DFT results

PtCu3 (Pm-3m); GGA-PBEsol; density of states within about 0.2 eV of the Fermi level: 0.497 states/eV per atom; mean Fermi velocity: 5.492 10⁵ m/s; Drude plasma energy (mean over directions): 6.623 eV; resistivity times mean free path, ρλ (mean over directions): 8.526 10⁻¹⁶ Ω m²
Ag2Ti (P6/mmm); OFR2 (remark: doubtful: it includes the strain energy of another functional's geometry); energy relative to the P4/nmm structure: 115.4 meV/atom
InAl2PBi2 (P3m1); DFT-LDA; formation energy: 0.04 eV/atom
Al3AsP2 (P3m1), under 2 GPa pressure; GGA-PBEsol (remark: without LO-TO splitting); highest zone-center phonon: 447 cm-1
tetraphosphorus triselenide (P4Se3) (Pnma); rVV10 (remark: without LO-TO splitting); highest zone-center phonon: 455 cm-1
AgLaYZn (F-43m); HSE; lowest optical phonon at the zone centre (negative if imaginary): 73.15 cm⁻¹
CTaTi (I41md); GGA-PBEsol; theoretical band gap: 0.00 eV
BaZnAgSnGe (Imm2); HSE; density of states within about 0.2 eV of the Fermi level: 0.262 states/eV per atom
Ti2SnS2Se4 (P3m1), on the lattice of Hf2SnS2Se4; r²SCAN+D3(BJ); mean distance to the nearest neighbour: 2.581 Å; mean distance from the Ti site to its 6 nearest neighbours: 2.571 Å
AlAsPTl (P-4m2); rMS-RPBEl; formation energy: -0.18 eV/atom
Hg2MnZnS2Se2 (Cm); r²SCAN (remark: not the ground state); magnetic moment: 0.62 μB/atom
AlAs3GaIn (Cm); HSE; theoretical smallest direct gap: 1.389 eV
CaCsH6Ir (F-43m); HSE; electron effective mass: 0.92 m_e
NaBa4CuC2O10 (I-42m), at 12 GPa; r²SCAN; lowest optical phonon at the zone centre (negative if imaginary): 27.02 cm⁻¹; mean electronic relative permittivity: 3.675; long-wavelength refractive index (mean over directions): 1.917; birefringence (extraordinary less ordinary index): -0.054
IrCo2Si3 (P4/mmm); r²SCAN (remark: doubtful: it includes the strain energy of another functional's geometry); formation energy: -0.28 eV/atom
BaCa8AsP5 (P1); r²SCAN (remark: doubtful); electron effective mass: 0.77 m_e
BaGeSrZn (R3m); PET-OMat-S (machine-learned potential); formation energy: -0.37 eV/atom
BSi2P (I-42d), at 4 GPa; GGA-PBEsol (remark: without LO-TO splitting); highest zone-center phonon: 793 cm-1
ordered Au2Te0.5Se0.5 (P4mm); vdW-DF3-opt1; bulk modulus: 33 GPa
Co4Si4TiZr3 (I4mm); GGA-PBEsol; bulk modulus: 176 GPa
Co2Pt8ZnCd (I4/mmm); PBEsol+SOC; magnetic moment: 0.43 μB/atom
Ru3Ta (P63/mmc); r²SCAN; volume: 14.5 Å³/atom
zinc sulfide (ZnS) (P3m1), under biaxial strain of -1% in the (10-10) plane; r²SCAN; volume: 19.3 Å³/atom [lab value: unstrained ZnS (P63mc): volume 19.81 Å³/atom (diffraction)]
SSnTe (I212121), -1% uniaxial strain parallel to [100]; GGA-PBEsol (remark: without LO-TO splitting); highest zone-center phonon: 313 cm-1